Computed values

* ordered chalcopyrite SnZnP2, ε_biax = +3% in the (110) plane: PBEsol+D3 volume 23.0 Å^3/atom
* C2H4N2Te2 (space group P21/c, monoclinic): DFT (r2SCAN) conduction-band effective mass 1.07 m0
* La5Nb2O12 (space group C2/m), +0.75% uniaxial strain along [100]: DFT (r2SCAN) mean density of states in a window of roughly ±0.4 eV centred on E_F 0.106 states/eV per atom, total energy per atom referenced to zero strain 0.408 meV atom⁻¹, uniaxial tensile stress (negative in compression) 1.248 GPa
* Cu5Co (space group Cmmm, orthorhombic), at 5 GPa: WC total magnetic moment per atom 0.19 μ_B/atom
* MnFrSb (space group P4/nmm, tetragonal): hybrid DFT (HSE06) total magnetic moment per atom 0.00 μ_B/atom
* Mo6Ta (space group R-3m, rhombohedral): PET-MAD-S 1.6 (machine-learned potential) heat of formation -0.07 eV atom⁻¹
* ordered HgSe0.8Te0.2 (space group P3m1, trigonal), -1% uniaxial deformation along [0001]: BEEF-vdW calculated VBM–CBM gap 0.00 eV
* L12 TiPd3 (space group Pm-3m), +2.4% biaxial strain in the (111) plane: MEAM (force field) volume 15.3 Å^3/atom [lab value: unstrained TiPd3 (Pm-3m): volume = 13.94 Å³/atom (diffraction)]
* ordered LuSe0.8S0.2 (space group I4/mmm, tetragonal), ε_biax = -2% in the (001) plane: PET-MAD-S 1.6 (machine-learned potential) volume 20.9 Å^3/atom
* TaSr3N3 (space group Cmcm, orthorhombic): DFT-PBEsol conduction-band effective mass 0.73 m0
* Ir4Nb3HfCa2 (space group C222, orthorhombic): DFT (r2SCAN) unit cell dimension a 6.314 Å, cell parameter along the b axis 10.49 Å, unit-cell parameter c 6.316 Å, ρ_calc 10.37 g/cm³, mean distance to the closest neighbouring atom 2.733 Å, d_min(Hf–first shell) 2.647 Å
* Heusler InAg2Ce: PBEsol+SOC maximum spin magnetic moment on a single atom 0.503 Bohr magnetons, max. abs. orbital moment on a single atom 0.520 Bohr magnetons [lab value: ordered moment = 0.97 μB (L21 type (Heusler), for Ce, 2.2 K, neutron diffraction)]
* MnCs3O4 (space group I-42m, tetragonal): rSCAN (remark: doubtful) harmonic mean of the directional hole effective masses 3.665 m0
* AlBiF6 (space group R-3, rhombohedral): DFT (r2SCAN) conduction-band effective mass 0.96 m0
* C13H12N2O2 (space group P-1), +2.4% biaxial strain in the (001) plane, other dimensions held: rVV10 (remark: doubtful) conduction-band effective mass 8.56 m0
* CdSnSe2 (space group P4/mmm, tetragonal): DFT-PBEsol mean density of states in a window of roughly ±0.2 eV centred on E_F 0.202 states/eV per atom, average Fermi velocity 7.303 10⁵ m/s